First-principles data

With GGA-PBEsol, we obtain for Zr₂PbBaO₆ (P4/mmm) (under 5 GPa) a calculated VBM–CBM gap of 3.40 eV.
Calculations on AlGa₅NAs₅ (Pm) with GGA-PBE yield a formation energy of -0.29 eV per atom.
Calculations on TaBiSr₂O₆ (Pmm2) with mBJ (remark: doubtful) yield an electron band mass of 1.73 m₀.
Calculations on LiAlCo4Se8 (F-43m) with HSE yield a calculated lowest direct bandgap of 1.742 eV.
With AM05, we obtain for SnGeSi2O8 (Pmmm) (+0.5% uniaxial strain along [010]) a volume per atom of 9.4 Å³/atom.
Calculations on a sheet of GeSnSSe3 (on the lattice of TiSnSSe3) with r²SCAN (remark: doubtful) yield an electron affinity (EA) of 5.48 eV.
Calculations on rock-salt zirconium nitride (Fm-3m) with GGA-PBEsol yield an elastic stiffness constant C44 of 121.0 GPa, a Poisson's ratio (Voigt–Reuss–Hill average) of 0.253, a longitudinal sound speed in the polycrystalline material of 8.078 km s⁻¹, a transverse elastic wave velocity in the polycrystal of 4.644 km s⁻¹ and a Debye temperature from elastic wave velocities of 674.4 K. In the lab, it shows a C44 of 138 GPa (295 K, neutron scattering), a Poisson's ratio of 0.25 and a Debye temperature of 515 K (B1, calorimetric, computed per mole of metal atoms, not per mole of all atoms, low-temperature specific heat).
Calculations on ZnSiN2 (R3m) with HSE06@PBE yield a calculated lowest direct bandgap of 2.026 eV.